## trigonal AuNi2InSb (P3m1, No. 156)
PET-OMat-S (machine-learned potential) results
B0: 110 GPa

## monoclinic Ga4SbAs3 (Cm, No. 8)
LDA results
average volume per atom: 23.9 Å^3/atom

## K2PbTa2O7 (I4/mmm)
LDA results
lowest optical-branch frequency at the BZ center (negative for an imaginary mode): -68.20 cm⁻¹

## NbAl8 (I4/mmm)
HISS results
average volume per atom: 16.1 Å^3/atom

## orthorhombic SrNiAl2 (Cmcm, No. 63)
M06-SX results
calculated VBM–CBM gap: 0.00 eV

## rhombohedral Pb4SnSe2Te3 (R3m, No. 160)
revTPSS results
average electron effective mass: 0.13 m0

## rhombohedral KSmSe2 (R-3m, No. 166)
r²SCAN results
magnetization M: 1.25 μB/atom

## rhombohedral ZnCl2 (R-3m, No. 166)
rev-vdW-DF2 results
average volume per atom: 21.1 Å^3/atom
experimental value: ZnCl2 (P21/c): volume = 25.33 Å³/atom (diffraction)

## rhombohedral Al4B3N6P (R3m, No. 160)
HSE results
calculated lowest direct band-gap energy E_dir: 2.673 eV

## rhombohedral CrGaB2O6 (R-3, No. 148), spins 120° spiral
AM05 results
magnetization M: 0.00 μB/atom

## hexagonal CsClF2 (P6_3/mmc, No. 194)
WC results
average electron effective mass: 1.48 m0

## orthorhombic Gd2B3C2 (Cmmm, No. 65), +1.5% uniaxial strain along [001], other dimensions held
r²SCAN+SOC results
magnetization M: 2.05 μB/atom

## tetragonal Y2PdMn3Sn4 (P-4m2, No. 115), on the lattice of Y2PdMn3Ga4
r²SCAN results
elastic modulus C44: 24.24 GPa
highest spin moment of any atom: 3.906 μ_B

## tetragonal CaLaSe2 (P4/mmm, No. 123)
PET-MAD-S 1.6 (machine-learned potential) results
elastic modulus C44: 21.99 GPa
Poisson's ratio from the Hill-averaged bulk and shear moduli: 0.276
longitudinal sound velocity vl (polycrystalline): 4.655 km/s
polycrystalline shear wave velocity: 2.591 km/s
Debye temperature from elastic constants: 285.0 K

## monoclinic Sc2V2O7 (C2/m, No. 12), no spin
SCAN results
remark: doubtful: it includes the strain energy of another functional's geometry
total energy referenced to the ferromagnetically initialised calculation: 437.7 meV per V atom

## orthorhombic Pt5Ni7 (Pmmm, No. 47)
r²SCAN results
remark: doubtful: it includes the strain energy of another functional's geometry
E − E(P2): 10.81 meV per atom